1T-PdS2 [P-3m1]; r2SCAN+D3(BJ); C13 32.28 GPa; C33 32.26 GPa; C44 32.17 GPa; polycrystalline Poisson's ratio ν (Hill average) 0.230
Ta4SrO11 [P6322], uniaxial [1-100] strain of -1%; HSE06; computed band gap 5.04 eV
ZrIn2Cl6 [P-31m], under 6 GPa pressure; vdW-DF-cx; computed band gap 1.13 eV
PdZnO2 [R-3m], +1.8% shear strain between [1-100] and [0001]; SCAN+rVV10; N(E) within ~0.2 eV of E_F 0.654 states/eV per atom; mean Fermi velocity ⟨v_F⟩ 3.848 10⁵ m/s
Pt2Hf3Mg [P4/mmm]; optB88-vdW; formation energy from the elements -0.63 eV per atom
PtIr3Nb4 [P2/m], under 7.5 GPa pressure; SG4; V/N 15.2 A^3/atom
HgCdGe2P3As [P1]; PBEsol; V/N 22.8 A^3/atom
2H-TaSe2, uniaxial [11-20] strain of -1%; HISS+SOC; computed band gap 0.00 eV [experiment: unstrained TaSe2 (P63/mmc): band gap 0 eV (a metal, no gap)]
W3V2Nb3 [Immm]; r2SCAN; V/N 16.0 A^3/atom
Cu2Sb-type MnAlGe [P4/nmm]; PBEsol; V/N 14.4 A^3/atom [experiment: volume 15.15 Å³/atom (diffraction)]
Sc3TeS2 [P-3m1]; rev-vdW-DF2; formation energy from the elements -1.51 eV per atom
Co5Ge [P-3m1], under 10 GPa pressure; PBEsol; N(E) within ~0.2 eV of E_F 1.379 states/eV per atom; spin polarisation of the electronic states near the Fermi level -65.37 %; highest spin moment of any atom 1.607 μ_B